LiLa2FeO6 in R-3 was studied in LDA+U (remark: not the ground state), where its net spin moment equals 0.30 μB per atom.
Within PET-OMat-S (machine-learned potential), tetragonal H4 K2 Ni1 in #139 (with the lattice vectors of Rb$_{2}$NiH$_{4}$) is found to have a bulk elastic modulus of 8 GPa.
Within DFT (LDA), trigonal Br1 La1 Ni1 O6 in #149 (ferromagnetic alignment) (remark: doubtful: this method may have relaxed the cell to another structure than the given one) is found to have a mean atomic volume of 12.4 Å^3/atom.
Within DFT-r2SCAN, tetragonal B1 Cu1 Hg1 S4 Zn1 in #82 is found to have a mean atomic volume of 17.8 Å^3/atom.
monoclinic Ag9 Cu1 in #12 ([001] axis strained uniaxially by +1%) was studied in DFT-r2SCAN, where its density of states within about 0.2 eV of the Fermi energy equals 0.239 states/eV per atom, its energy relative to the unstrained structure equals 0.396 meV per atom and its σ$_{uniaxial}$ (tensile > 0) equals 0.694 GPa.
tetragonal As1 Cs2 Mg4 Rb2 Sb3 in #107 was studied in PET-OMAD-S (machine-learned potential), where its lowest Γ-point phonon frequency excluding acoustic modes (imaginary reported as negative) equals 46.58 cm^-1.
cubic Al1 Ni1 Ru2 in #225 was studied in DFT-HSE06 (remark: doubtful: it includes the strain energy of another functional's geometry), where its formation energy from the elements equals -0.21 eV/atom.
Within SCAN+rVV10, ScCsSe2 in R-3m is found to have a calculated direct gap E$_{g}$,dir of 2.367 eV.
cubic Al1 Co1 Ir1 in #216 was studied in DFT-PBEsol, where its formation energy from the elements equals -0.05 eV/atom.
cubic As1 Sb1 in #225 was studied in HSE12s, where its calculated bandgap equals 0.00 eV. Measurements on As1 Sb1 (R3m) find a band gap of 0 eV (metallic, no gap).
Within DFT-HSE06, tetragonal N5 O2 Ta2 Y3 in #139 (at 10 GPa) is found to have a mean atomic volume of 12.6 Å^3/atom.
Within DFT (LDA), trigonal B4 Ga2 N5 Sb1 in #156 is found to have a calculated bandgap of 0.00 eV.